Simulation summary

MACE-MPA-0 (machine-learned potential) run on trigonal Pb5CdSe3Te3 [P3m1, trigonal] finished: average volume per atom = 31.6 Å³/atom
evGW0@PBEsol run on Na2BaNb2O7 [I4/mmm] finished: calculated Eg = 3.40 eV
r2SCAN meta-GGA run on zircon-type scandium orthovanadate, uniaxial [001] strain of -1.2% finished: average volume per atom = 11.8 Å³/atom; vs lab value: unstrained ScVO4 (I41/amd): volume 11.72 Å³/atom (diffraction)
Stillinger-Weber (force field) run on monoclinic Cd4HgS3Te2 [Cm, monoclinic] (remark: without LO-TO splitting) finished: ω_max(Γ) = 363 cm^-1
SCAN run on cubic Ba2IrC6 [Fm-3m, cubic] finished: average DOS within approximately ±0.2 eV of the Fermi level = 0.931 states/eV per atom
MGGAC run on tetragonal ErIrSi3 [I4mm, tetragonal], uniaxial [001] strain of -0.8% finished: average DOS within approximately ±0.2 eV of the Fermi level = 1.095 states/eV per atom, near-EF spin polarization = -79.44 %, highest spin magnetic moment among all atomic sites = 2.631 μB
PET-OMAD-S+D3(BJ) (machine-learned potential) run on trigonal MgHgCdS3 [P3m1, trigonal] finished: average volume per atom = 23.5 Å³/atom
HSE06 hybrid DFT run on TaTiMoPd [P4mm], +3% shear strain between [100] and [001] finished: calculated Eg = 0.00 eV
GGA-PBEsol run on Ga6P4SbAs [C222], on the lattice of In6P4SbAs finished: bulk modulus B = 21 GPa
vdW-DF2 run on Hg3ZnS2Te2 [P3m1] finished: average volume per atom = 32.8 Å³/atom
vdW-DF-cx run on orthorhombic MgZn5O6 [C222, orthorhombic], +1.6% (010) biaxial strain finished: calculated minimum vertical band gap = 1.147 eV
HSE06 hybrid DFT run on tetragonal TiCu2Al [P4/mmm, tetragonal] finished: average DOS within approximately ±0.2 eV of the Fermi level = 0.377 states/eV per atom, near-EF spin polarization = 3.92 %, arithmetic mean of the Voigt and Reuss shear moduli = 78.32 GPa, Young's modulus E in the Hill approximation = 194.4 GPa, elastic constant C11 = 217.8 GPa, elastic constant C13 = 90.78 GPa